GGA-PBEsol predicts that Cs2AgBiCl6 double perovskite (Fm-3m) has a cell length a of 10.671 Å. As measured, it has a = 10.793 Å (293 K, diffraction). BEEF-vdW gives triclinic copper tungstate a cell length a of 4.913 Å, a length of lattice vector b of 4.952 Å, a unit-cell parameter c of 6.130 Å, an angle between the b and c axes of 86.91 degrees, a unit-cell angle β of 78.71 degrees and an interaxial angle gamma of 85.17 degrees. In experiments on CuWO4 (P-1), a = 4.709, b = 5.845, c = 4.884 Å (triclinic cuproscheelite, powder x-ray diffraction, on the paper's own axes). r2SCAN+D3 gives MgTa2O6 (P42/mnm) a cell length a of 4.711 Å and a unit-cell parameter c of 9.174 Å. In the lab, it shows a = 4.714, c = 9.204 Å (300 K, powder X-ray diffraction). HSE predicts that spinel cadmium indium sulfide has a cell length a of 10.899 Å. Measurements on it find a = 10.797 Å (spinel).